## C2 Si1 W1 (P3m1), pressure: 8 GPa
GGA-PBE results
calculated energy band gap: 0.0 eV

## Fe1 H2 O2, 2D slab, biaxial in-plane strain ε = +0.5%
LDA results
lowest zone-center optical phonon frequency (negative if imaginary): 250.1 1/cm

## H2CdO2 (P-3m1)
PBE+D3(BJ) results
B0: 49 GPa
experimental value: bulk modulus 37.6 GPa (powder, 300 K, X-ray diffraction in a diamond anvil cell)

## ZnHfO3 (R3c)
MACE-MPA-0 (machine-learned potential) results
remark: doubtful; without LO-TO splitting
highest-frequency Γ mode without LO–TO splitting: 723 1/cm